First-principles data

Measurements on CdS (P63mc) find a bulk modulus of 62 GPa. According to PBEsol+D3(BJ), zinc-blende CdS (space group F-43m) has a compression modulus of 68 GPa.
Measurements on ZrSe3 (P21/m) find a volume of 23.89 Å³/atom (diffraction). According to PBE+D3(BJ), ZrSe3 (space group P2_1/m, no. 11) has a volume per atom of 23 A^3/atom.
According to rev-vdW-DF2, a neutral carbon vacancy (V_C) (site 2 of 3) in ZrTa5C6 (space group P-3m1, no. 164) (36-atom supercell, referenced to the pure elements) (remark: doubtful: it includes the strain energy of another functional's geometry) has a formation energy E_f of 0.7 eV.
At the HSE06@PBE level, MgCdZn2O4 (space group P3m1, no. 156) shows a calculated band gap of 2.0 eV.